Calculated properties

compound  symmetry  method  HSE06 refractive index  Δn (HSE06)  experiment
FeV2O6  C2/c  HSE06, on the structure from r2SCAN+U, of the electrons alone, at long wavelengths  2.074  0.051  -
chalcopyrite ZnSiAs$_{2}$  -  HSE06, on the structure from r2SCAN+rVV10, of the electrons alone, at long wavelengths  3.196  0.025  refractive index 3.1 (experimental value quoted from a compilation)
Ba$_{3}$Ti$_{2}$O$_{7}$  I4/mmm  HSE06, on the structure from r2SCANh, of the electrons alone, at long wavelengths  2.163  0.033  -
CdZn$_{3}$Se$_{4}$  P$\bar{4}$3m  HSE06, on the structure from HSEsol, of the electrons alone, at long wavelengths  2.463  0.000  -